DFT results

We ran PBEsol on LuYNi4Si4 (#12) (+0.75% biaxial strain in the (001) plane) and found that its longest distance from Si to its first shell of neighbours is 2.392 Å and its strain normal to the (001) plane is -0.549 %.
When LuScAl2O6 (#121) is calculated with r2SCAN, the energy of formation is -3.46 eV/atom.
We ran MACE-MPA-0 (machine-learned potential) on TaNbO4 (Cmmm) and found that its lowest optical phonon at the zone centre (negative if imaginary) is 86.35 cm⁻¹.
When Sn2CO6 (#21) is calculated with PBE (remark: doubtful), the hole mass (harmonic mean over directions) is 5.139 m_e.
When MgZnO2 (#156) (-2% uniaxial strain along [0001]) is calculated with rigid-ion Morse (force field), the volume is 11.8 Å³/atom.
We ran PBEsol on LaPt5 (#191) (-1.6% uniaxial strain along [1-100]) and found that its energy relative to the unstrained cell is 3.183 meV/atom and its uniaxial stress, positive in tension is -3.462 GPa.
When MgCu2 (#139) is calculated with r2SCAN, the volume is 13.8 Å³/atom. Experiment gives MgCu2 (Fd-3m) a volume of 14.42 Å³/atom (diffraction).
We ran PBEsol on HfZrO3Se (#25) (remark: doubtful) and found that its mean electronic relative permittivity is 7.728 and its long-wavelength refractive index (mean over directions) is 2.780.
When CoPtNi2Si4 (Pm) is calculated with r2SCAN (remark: doubtful: it includes the strain energy of another functional's geometry), the energy of formation is -0.52 eV/atom.
When alpha-GeTe (R3m) (+1.6% biaxial strain in the (11-20) plane, other dimensions held) is calculated with HSE03, the calculated band gap is 0.54 eV. In the lab, unstrained GeTe (R3m) shows an optical gap of 0.8 eV (crystalline, approximate absorption edge, probably Burstein-shifted above the true gap).
When ZnTe (#63) (on the lattice of MnTe) is calculated with LDA (remark: doubtful), the density of states within about 0.4 eV of the Fermi level is 0.239 states/eV per atom.
When In3GaAs4 (#215) is calculated with LDA, the bulk modulus is 63 GPa.
We ran PBEsol on CoAg (P-6m2) (-2.4% uniaxial strain along [1-100]) and found that its mean transverse strain is 0.879 %.
We ran PBE+U on Cu5NiO4 (#31) and found that its energy of formation is -0.59 eV/atom.
We ran HSE06 on Bi4PO4Cl (#12) and found that its calculated band gap is 0.90 eV.
When NiClI (R3m) (at 4 GPa) is calculated with LDA, the largest spin moment on one atom is 0.716 μB.
When Pb4GeCSn2 (#6) is calculated with PBEsol, the mean distance from the Pb site to its first shell of neighbours is 3.146 Å.
We ran PBEsol on PbTa2O6 (Pnma) (-0.8% uniaxial strain along [001]) and found that its lattice constant a is 11.12 Å, its lattice constant b is 7.657 Å, its lattice constant c is 5.620 Å, its density is 9.236 g/cm³, its mean distance to the nearest neighbour is 2.010 Å and its shortest distance from Pb to its first shell of neighbours is 2.532 Å.
We ran PBEsol on ScInGaAlO6 (#146) (+3% biaxial strain in the (0001) plane) and found that its volume is 11.0 Å³/atom.
We ran PBE on BaSrHf2O6 (#123) (-1% uniaxial strain along [010]) and found that its mean transverse strain is 0.258 %.
We ran r2SCAN on MgCd5Te6 (P3m1) and found that its lowest optical phonon at the zone centre (negative if imaginary) is 18.62 cm⁻¹.
When a sheet of TiSe2 is calculated with PBEsol, the lattice constant a is 3.461 Å, the mean distance to the nearest neighbour is 2.534 Å, the height between the outermost atoms is 3.116 Å, the shortest distance from Ti to its first shell of neighbours is 2.534 Å and the longest distance from Ti to its first shell of neighbours is 2.534 Å.
When FePt3Ni2 (#10) is calculated with PBEsol, the energy of formation is -0.14 eV/atom.
We ran PET-OMAD-S (machine-learned potential) on HfN (#194) (+2.4% uniaxial strain along [0001]) and found that its energy relative to the unstrained cell is 7.511 meV/atom and its uniaxial stress, positive in tension is 8.495 GPa.